DFT results

According to r2SCAN+rVV10, TiPI (P3m1) (on the lattice of ZrPI) has a calculated E_g^dir of 1.238 eV.
According to PBE, monoclinic Ge4WSiO8 (P2/m, monoclinic) (remark: doubtful: it includes the strain energy of another functional's geometry) has a formation energy from the elements of -1.52 eV atom⁻¹.
At the SevenNet-l3i5 (machine-learned potential) level, Fe2Co7Ni (P3m1) shows a formation energy from the elements of 0.03 eV atom⁻¹.
At the PBE level, trigonal GeHf2C2Sn (P3m1, trigonal) shows a DOS within ~0.2 eV of E_F of 0.307 states/eV per atom.
In experiments on In (I4/mmm), the volume is 26.14 Å³/atom (diffraction). At the PET-OMat-S (machine-learned potential) level, face-centered tetragonal indium metal shows a V/N of 27.5 Å3/atom.
At the PBE level, δ′-niobium(III) nitride (P63/mmc, hexagonal) (uniaxial strain ∥ [0001]: +1%) shows a lowest optical-branch frequency at the BZ center (negative for an imaginary mode) of 166.6 1/cm.
According to r2SCAN, orthorhombic Ti2MoZrSi4 (Pmm2, orthorhombic) has a mass per unit volume of 5.200 g/cm³, a mean NN distance of 2.560 Å, a lattice constant a of 3.567 Å, a b of 7.433 Å, a c-axis lattice parameter of 4.761 Å and a mean bond length between the Mo site and its 10 nearest neighbours of 2.746 Å.
At the vdW-DF level, AgO4I (I-42m) (+2% biaxial strain in the (001) plane, other dimensions held) shows a lowest optical-branch frequency at the BZ center (negative for an imaginary mode) of 61.82 1/cm.
According to SevenNet-l3i5 (machine-learned potential), Ta2CrN3 (Immm) has a bulk modulus of 328 GPa.
According to PBE, PbSrZr2O6 (P4/mmm) has a formation energy from the elements of -2.87 eV atom⁻¹.
At the PBEsol level, SrPbTi2O6 (Pmm2) shows a lattice constant a of 3.892 Å, a b of 7.797 Å, a c-axis lattice parameter of 3.995 Å, a mass per unit volume of 6.663 g/cm³, a mean NN distance of 2.028 Å and a shortest Pb–neighbor distance in the first coordination shell of 2.522 Å.
Experiment gives TaP (tetragonal, I41md) a density of 11.15 g/cm³ (theoretical density). According to PBE, TaP (P-6m2) has a mass per unit volume of 11.05 g/cm³, a mean NN distance of 2.541 Å, a lattice constant a of 3.320 Å, a c-axis lattice parameter of 3.335 Å and a mean bond length between the Ta site and its 6 nearest neighbours of 2.541 Å.
At the PBE level, orthorhombic GaInPSb (Pmm2, orthorhombic) ((001) biaxial strain, ε_∥ = -2.4%, ε_⊥ = 0) shows a lowest optical-branch frequency at the BZ center (negative for an imaginary mode) of 43.54 1/cm.
According to rev-vdW-DF2, trigonal SnVS2Se2 (P3m1, trigonal) (under biaxial strain of +1.6% in the (0001) plane) has a V/N of 22.0 Å3/atom.
Experiment gives unstrained AgCl (Fm-3m) a smallest direct gap of 5.15 eV. At the PBE0@PBE level, chlorargyrite (silver monochloride) (uniaxial strain ∥ [001]: +3%) shows a calculated E_g^dir of 4.916 eV.
According to PBEsol, orthorhombic Ni4PdMnFe2 (Pmmm, orthorhombic) (remark: not the ground state) has a V/N of 11.5 Å3/atom.
At the PBE+D3(BJ) level, NbSSe (P-6m2) (remark: doubtful) shows a DOS within ~0.4 eV of E_F of 0.694 states/eV per atom.
According to PET-OMat-S (machine-learned potential), tetragonal Ga2TlP3 (I-4m2, tetragonal) has a lowest optical-branch frequency at the BZ center (negative for an imaginary mode) of 50.09 1/cm.
At the PBE level, orthorhombic SnGe2O6 (C222, orthorhombic) shows a mass per unit volume of 3.567 g/cm³, a mean NN distance of 1.767 Å, a lattice constant a of 5.521 Å, a b of 9.859 Å, a c-axis lattice parameter of 6.158 Å and a mean bond length between the Ge site and its 4 nearest neighbours of 1.744 Å.
At the PBEsol level, cubic PtSc (Pm-3m, cubic) (using the ScAg cell parameters) shows a direction-averaged Drude plasma frequency of 6.796 eV and an orientation-averaged ρλ product of 8.001 10⁻¹⁶ Ω m².
According to AM05, orthorhombic GaTlPAs (Pmm2, orthorhombic) (remark: without LO-TO splitting) has a highest-frequency Γ mode without LO–TO splitting of 310 1/cm.
According to PBEsol, hexagonal B3Bi3N8 (P-6, hexagonal) has a V/N of 11.5 Å3/atom.
At the PBE level, a sheet of Sn2ZrS6 shows an electron affinity of 5.95 eV.
According to HSE06@PBE, tetragonal SnCaCs2Br6 (P4/mmm, tetragonal) (under 0.5 GPa pressure) has a calculated E_g^dir of 1.698 eV.
At the PET-MAD-S 1.6 (machine-learned potential) level, Ag2Cd (P63/mmc) shows a V/N of 19.4 Å3/atom.
Measurements on Ti (Im-3m) find a volume of 17.68 Å³/atom (298 K, diffraction). At the GFN1-xTB (tight binding) level, β-titanium shows a V/N of 17.8 Å3/atom.
According to r2SCAN+rVV10, hexagonal SbVSe4 (P-6m2, hexagonal) has a V/N of 23.4 Å3/atom.
When unstrained In2O3 (Ia-3) is measured, the band gap is 2.6 eV. At the RPBE level, trigonal In2O3 (diindium trioxide) (P3121, trigonal) (under biaxial strain of -1% in the (11-20) plane) shows a calculated energy gap of 0.44 eV.
At the PBE level, orthorhombic AlNbB4 (Pmmm, orthorhombic) shows a DOS within ~0.2 eV of E_F of 0.224 states/eV per atom.
At the PET-MAD-S 1.6 (machine-learned potential) level, a nanosheet of WSSe shows an average in-plane Young's modulus Y_2D of 125.2 N/m.
According to MACE-MPA-0 (machine-learned potential), tetragonal Al3P2As (I-4m2, tetragonal) has a bulk modulus of 93 GPa.
As measured, unstrained NiCl2 (R-3m) has an ordered moment of 2.11 μB (for Ni). According to HSE06, CdCl2-type NiCl2 (R-3m) (+1% biaxial strain in the (0001) plane) has a maximum spin magnetic moment on a single atom of 1.640 Bohr magnetons.